1. CuPt (space group Pm-3m, No. 221): PET-OMat-S (machine-learned potential) (remark: without LO-TO splitting) maximum zone-center phonon frequency (no LO-TO splitting) 203 1/cm
2. CsKSe (space group P42/mmc), on the lattice of CsKS: MACE-MPA-0 (machine-learned potential) (remark: without LO-TO splitting) maximum zone-center phonon frequency (no LO-TO splitting) 124 1/cm
3. Nb2ZrCN2 (space group Imm2, No. 44): PET-OMat-S (machine-learned potential) (remark: without LO-TO splitting) maximum zone-center phonon frequency (no LO-TO splitting) 625 1/cm
4. cubic ceric oxide, -1.5% biaxial strain in the (110) plane: DFT-r2SCAN (remark: without LO-TO splitting) maximum zone-center phonon frequency (no LO-TO splitting) 462 1/cm; vs measured: unstrained CeO2 (cubic fluorite, Fm-3m): highest zone-centre phonon = 464 cm⁻¹ (ceramic, 300 K, Raman scattering)
5. AuV2Ti (space group F-43m, No. 216): DFT-PBEsol (remark: without LO-TO splitting) maximum zone-center phonon frequency (no LO-TO splitting) 242 1/cm
6. cubic boron monoarsenide, +1% uniaxial strain along [001]: DFT-r2SCAN (remark: without LO-TO splitting) maximum zone-center phonon frequency (no LO-TO splitting) 695 1/cm; vs measured: unstrained BAs (zinc blende, F-43m): highest zone-centre phonon = 698 cm⁻¹ (single crystal, 294 K, Raman spectroscopy)
7. AlGa2P3 (space group I-4m2, No. 119), at 4.5 GPa: DFT-r2SCAN (remark: without LO-TO splitting) maximum zone-center phonon frequency (no LO-TO splitting) 477 1/cm
8. YScIrNi (space group F-43m): DFT-PBEsol (remark: without LO-TO splitting) maximum zone-center phonon frequency (no LO-TO splitting) 233 1/cm